formula & symmetry & case & theory & remark & result & expt. \\
\hline
Cr2MnO6Sn & R3 & - & HISS & - & largest single-site spin moment (m_max) 4.374 Bohr magnetons & - \\
AsBaO6Os & P312 & - & r²SCAN+rVV10 & not the ground state & largest single-site spin moment (m_max) 1.567 Bohr magnetons & - \\
Fr2MoOI5 & I4mm & - & PBEsol+U+SOC & not the ground state & largest single-site spin moment (m_max) 1.049 Bohr magnetons; maximum on-site orbital magnetic moment (absolute value) 0.119 Bohr magnetons & - \\
CdMn2O6Zr & R3 & - & OFR2 & - & largest single-site spin moment (m_max) 4.349 Bohr magnetons & - \\
Gd2CN2O2 & P-3m1 & - & r2SCAN & - & largest single-site spin moment (m_max) 6.753 Bohr magnetons & - \\
O6PbRuTe & P312 & under 10 GPa & r2SCAN & - & largest single-site spin moment (m_max) 1.222 Bohr magnetons & - \\
Ni3TeO6-type Mn2O6SbSc & - & - & PBEsol & not the ground state & largest single-site spin moment (m_max) 4.175 Bohr magnetons & ordered moment = 4.62 μB (for Mn, 4 K, neutron powder diffraction) \\
Ba2ScRuO6 & R-3m & on the lattice of Ba2LaRuO6 & rev-vdW-DF2+SOC & - & largest single-site spin moment (m_max) 1.838 Bohr magnetons; maximum on-site orbital magnetic moment (absolute value) 0.034 Bohr magnetons & unstrained Ba2ScRuO6 (Fm-3m): ordered moment = 2.04 μB (for Ru, 3 K, neutron powder diffraction) \\
MnGa2S4 & I-4 & -1.5% biaxial strain in the (001) plane & HSE06 & - & largest single-site spin moment (m_max) 4.465 Bohr magnetons; E(ε) − E(0) 1.597 meV atom⁻¹; average in-plane normal stress (+ tensile, − compressive) -0.777 GPa & - \\
CsAg2CeCl6 & R3 & on the lattice of CsNa2CeCl6 & PBEsol & - & largest single-site spin moment (m_max) 0.975 Bohr magnetons & - \\
GaO8V3 & Cm & uniaxial [010] strain of -2.4% & mBEEF & - & largest single-site spin moment (m_max) 1.034 Bohr magnetons & - \\
As2FeO & Pmc2_1 & -3.6% [100] uniaxial strain, lateral dimensions fixed & SOGGA & - & largest single-site spin moment (m_max) 3.039 Bohr magnetons & - \\
Mo2S5SeV & P3m1 & in the unit cell of WMo2S5Se & HSE06+D3(BJ) & - & largest single-site spin moment (m_max) 1.036 Bohr magnetons & - \\
AgCo3Ru2 & P4/mmm & - & LDA & - & largest single-site spin moment (m_max) 0.000 Bohr magnetons & - \\
FeN4 & P-1 & -1% biaxial strain parallel to (001) & HSE06 & - & largest single-site spin moment (m_max) 0.001 Bohr magnetons & - \\
CrF6Zn & R-3 & uniaxial [0001] strain of +2.4% & GAM & - & largest single-site spin moment (m_max) 2.165 Bohr magnetons; E(ε) − E(0) 1.427 meV atom⁻¹; uniaxial tensile stress (negative in compression) 1.494 GPa & - \\
CrH6Mg & R-3 & - & PBEsol & doubtful & largest single-site spin moment (m_max) 1.747 Bohr magnetons & - \\
Ba2LaO6Ru & P-1 & - & r²SCAN+D3(BJ)-ATM & not the ground state & largest single-site spin moment (m_max) 1.816 Bohr magnetons & ordered moment = 1.96 μB (powder, for Ru, neutron diffraction) \\
AlCoMn2 & F-43m & -1.5% biaxial strain parallel to (110) & PBEsol & doubtful & largest single-site spin moment (m_max) 2.302 Bohr magnetons; E(ε) − E(0) 6.945 meV atom⁻¹; average in-plane normal stress (+ tensile, − compressive) -6.830 GPa & - \\
CrF6GeIn & P3 & in the unit cell of InSnCrF6 & r²SCAN+rVV10 & doubtful & largest single-site spin moment (m_max) 2.517 Bohr magnetons & - \\
CsLiMnTe2 & I-4m2 & - & LDA+U+SOC & not the ground state & largest single-site spin moment (m_max) 4.522 Bohr magnetons; maximum on-site orbital magnetic moment (absolute value) 0.018 Bohr magnetons & - \\
F4FeLi & Cmmm & +1.6% [100] uniaxial strain, lateral dimensions fixed & r²SCAN+rVV10 & - & largest single-site spin moment (m_max) 4.120 Bohr magnetons; E(ε) − E(0) 1.523 meV atom⁻¹; uniaxial tensile stress (negative in compression) 2.808 GPa & - \\
C4CuN4Ni & Cmcm & - & CAM-B3LYP & - & largest single-site spin moment (m_max) 0.739 Bohr magnetons & - \\
Mn3S2Te2Zn & Pm & strained +2.4% in shear between [001] and [010] & r2SCAN & - & largest single-site spin moment (m_max) 4.387 Bohr magnetons; E(ε) − E(0) 0.557 meV atom⁻¹; σ_shear 0.294 GPa & - \\